With HSE06, we obtain for Ag2CdSiSe4 [I-42m] a calculated E_g^dir of 1.44 eV.
Calculations on scheelite-type sodium neodymium double tungstate [I-4] with HSE06 (remark: 4f levels left out) yield a calculated E_g^dir of 5.71 eV and a calculated band-gap energy (incl. SOC) of 5.56 eV.
With HSE06, we obtain for potassium fluoroselenite [P2_1/m] a calculated E_g^dir of 4.80 eV.
With HSE06, we obtain for Si2(CN2)N2 [Aea2] a calculated E_g^dir of 5.86 eV, a crystallographic density D_x of 2.23 g/cm³ and an energy above the convex hull of competing phases of 99 meV/atom.
Calculations on TlBrF [P4/mbm] with HSE06 yield a calculated E_g^dir of 2.96 eV.
With HSE06, we obtain for defect chalcopyrite cadmium gallium sulfide [I-4] a calculated E_g^dir of 3.31 eV and a calculated band-gap energy (incl. SOC) of 3.28 eV. Measurements on it find a smallest direct gap of 3.25 eV (thiogallate, 300 K, forbidden transition, optical) and a band gap of 3.44 eV (single crystal, photoelectric measurements).
Calculations on thallium gallium ditelluride [I4/mcm] with HSE06 yield a calculated E_g^dir of 1.01 eV and a calculated band-gap energy (incl. SOC) of 0.81 eV. As measured, it has a band gap of 1.2 eV (indirect).
With HSE06, we obtain for Ba2LaTaO6 [C2/m] a calculated E_g^dir of 5.23 eV, a crystallographic density D_x of 7.12 g/cm³ and an energy above the convex hull of competing phases of -14 meV/atom.
Calculations on Sr6PbO8 [Fm-3m] with HSE06 yield a calculated E_g^dir of 3.14 eV, a calculated band-gap energy (incl. SOC) of 3.02 eV, a crystallographic density D_x of 5.41 g/cm³ and an energy above the convex hull of competing phases of 6 meV/atom.
With r2SCAN, we obtain for BaCuScS3 [Cmcm] a calculated E_g^dir of 1.23 eV. Experiment gives BaCuScS3 (Cmcm) a band gap of 2.06 eV (powder, diffuse reflection spectroscopy).
Calculations on CaNdAlO4 [I4mm] with HSE06 (remark: 4f levels left out) yield a calculated E_g^dir of 5.16 eV.
Calculations on GeSi2S6 [C2/c] with HSE06 yield a calculated E_g^dir of 2.77 eV, a calculated band-gap energy (incl. SOC) of 2.77 eV, a crystallographic density D_x of 2.55 g/cm³ and an energy above the convex hull of competing phases of 94 meV/atom.